Q: What does DFT (PBEsol) give for Co4Ti3Al (Im-3m, no. 229)?
A: The formation energy from the elements is -0.49 eV/atom.

Q: What does HSE06@PBE give for Ta2O5 (Cmmm, no. 65) (-0.8% uniaxial strain along [001])?
A: The calculated direct gap E_g,dir is 4.596 eV.
Measurements on unstrained Ta2O5 (Amm2) find a band gap of 4.0 eV (powder, diffuse reflectance).

Q: What does DFT (PBEsol) give for Ba2AlSbO6 (P4/mmm)?
A: The electron band mass is 0.23 m_0.

Task: estimate the Vashishta (force field) result for high quartz (SiO2) (+2% biaxial strain in the (11-20) plane).
Answer: energy relative to the unstrained structure 3.086 meV atom⁻¹ and mean in-plane stress σ_∥ (positive = tensile) 1.778 GPa

Q: What does PBEsol+U give for ordered CdS0.5Se0.5 (P3m1, no. 156) (on the lattice of Hg2SSe)?
A: The calculated direct gap E_g,dir is 0.599 eV.

Q: What does DFT (PBEsol) give for Ti2Mo2CN (Imm2) (-0.8% biaxial strain in the (100) plane)?
A: The V/N is 12.1 Å³/atom.

Q: What does GFN1-xTB (tight binding) give for Ga3PAs2 (Cm, no. 8) (-2.4% uniaxial strain along [001])?
A: The energy relative to the unstrained structure is 3.083 meV atom⁻¹ and the uniaxial stress σ (positive in tension) is -1.762 GPa.

Q: What does GW (G₀W₀@PBE) give for HfSiO4 (P2_1/c, no. 14)?
A: The calculated direct gap E_g,dir is 4.853 eV.

Task: estimate the MACE-MPA-0 (machine-learned potential) result for chalcopyrite LiInSe2 (I-42d).
Answer: V/N 26.9 Å³/atom

Task: estimate the r2SCAN+D3(BJ) result for HfSn2S5Se (P3m1, no. 156).
Answer: electron band mass 0.49 m_0

Task: estimate the DFT (r2SCAN) result for W2TaN3 (P-6m2, no. 187).
Answer: V/N 10.4 Å³/atom

Q: What does DFT (PBE) give for ScBiMn2O6 (R3, no. 146)?
A: The formation energy from the elements is -1.98 eV/atom.

Task: estimate the DFT (PBEsol) result for Al12As9SbP2 (Pm, no. 6) (+1.2% biaxial strain in the (010) plane) (remark: doubtful).
Answer: electron band mass 0.32 m_0

Task: estimate the DFT (PBE) result for NaMgNdHg (F-43m, no. 216) (+2% uniaxial strain along [001]) (remark: not the ground state).
Answer: net magnetization 0.98 μ_B/atom

Q: What does PET-OMat-S (machine-learned potential) give for Re3Co3Pt2 (Amm2, no. 38)?
A: The V/N is 13.7 Å³/atom.

Task: estimate the DFT (PBE) result for Pb3SnSe4 (P4/mmm, no. 123) (+0.8% uniaxial strain along [110]).
Answer: calculated bandgap 0.00 eV

Q: What does DFT (PBEsol) give for GaAlNP (R3m, no. 160)?
A: The single-crystal elastic constant C44 is 50.76 GPa, the Poisson's ratio from the Hill-averaged bulk and shear moduli is 0.282, the theoretical Vickers hardness (H_v, empirical model) is 8.934 GPa, the polycrystalline longitudinal sound velocity is 7.066 km s⁻¹, the polycrystalline transverse sound velocity is 3.893 km s⁻¹ and the θ_D^el is 523.0 K.

Q: What does DFT (PBE) give for a sheet of BaGeO2?
A: The valence band maximum below the vacuum level is 3.01 eV.

Q: What does DFT (LDA) give for Pt7Ge2Si2 (P3m1, no. 156)?
A: The V/N is 15.7 Å³/atom.

Q: What does DFT (PBE) give for RuTiAl2 (Fm-3m, no. 225) (on the lattice of RuNiAl2)?
A: The average DOS within approximately ±0.2 eV of the Fermi level is 0.921 states/eV per atom, the mean Fermi velocity ⟨v_F⟩ is 2.664 10⁵ m/s, the DOS spin polarization near E_F is 60.15 % and the largest local magnetic moment (spin contribution) is 0.319 μB.

Q: What does DFT (PBEsol) give for YGaAl2N4 (C2/m) (+1% uniaxial strain along [100])?
A: The reciprocal of the direction-averaged inverse hole effective mass is 0.456 m_0, the energy relative to the unstrained structure is 1.238 meV atom⁻¹ and the uniaxial stress σ (positive in tension) is 4.029 GPa.

Task: estimate the DFT (LDA) result for Pd2AuAg (Fm-3m).
Answer: K_0 189 GPa

Task: estimate the DFT (r2SCAN) result for AlGaNAs (P1, no. 1).
Answer: average DOS within approximately ±0.4 eV of the Fermi level 0.102 states/eV per atom and relative energy vs. the Cm ordering with 67% heteroatomic pairs -1.106 meV atom⁻¹

Q: What does DFT (LDA) give for ordered W0.25Mo0.75S2 (P-6m2, no. 187) (+1.5% uniaxial strain along [11-20]) (remark: doubtful)?
A: The electron band mass is 0.61 m_0.